Simulation summary

Crystal & Symmetry & expt. & Theory & Average volume per atom [Å3/atom] \\
\hline
AlGa₂ScN₄ & P-42m, No. 111 & - & PBEsol & 11.8 \\
zinc-blende ZnSe & F-43m & volume 22.55 Å³/atom (diffraction) & PBEsol & 22.4 \\